crystal & symmetry & case & theory & remark & calculated band gap [eV] & expt. \\
\hline
SbAsTe$_{3}$ & P2$_{1}$/m, No. 11 & - & HSE & without spin-orbit coupling & 0.20 & - \\
AsTe$_{2}$ & P2$_{1}$/c, No. 14 & - & r2SCAN+rVV10 & - & 0.57 & - \\
TiAl$_{4}$ intermetallic & I4/m, No. 87 & ISPIN = 1 & r²SCAN & - & 0.00 & - \\
Hg2W3MoSe6S2 & P-3m1 & - & HSE & - & 0.63 & - \\
Zn$_{3}$TeS$_{2}$ & Cmc2$_{1}$, No. 36 & - & DD-RSH-CAM with spin-orbit coupling & - & 3.39 & - \\
HfTiAlN & P63mc & - & GGA-PBEsol & - & 0.00 & - \\
HgCdP$_{4}$ (mercury cadmium phosphide) & Pc, No. 7 & - & HSE & - & 2.05 & - \\
MgCuLiGeTe$_{4}$ & I$\bar{4}$, No. 82 & - & HSE & - & 1.42 & - \\
Na3P & Fm-3m & - & r2SCANh & - & 1.73 & - \\
Ca$_{2}$ZnAs$_{2}$ (calcium zinc arsenide) & Pm, No. 6 & - & HSE & - & 0.59 & - \\
Tl2Sr2O5 & Cmc21 & - & r²SCAN & - & 1.44 & - \\
CdZnO2 & Pmc21 & - & HSE & - & 1.65 & - \\
MgNi$_{3}$O$_{7}$ (magnesium nickel oxide) & P6$_{3}$, No. 173 & - & HSE & - & 2.56 & - \\
Ba4AgHgSnSb & R3m & - & HSE & - & 0.22 & - \\
Li$_{2}$O (lithium oxide) & Pn$\bar{3}$m, No. 224 & - & DD-r2SCANH & - & 6.06 & Li2O (Fm-3m): band gap 8.0 eV \\
Ni$_{4}$Zn$_{3}$Al intermetallic & Im$\bar{3}$m, No. 229 & - & r²SCAN & - & 0.00 & - \\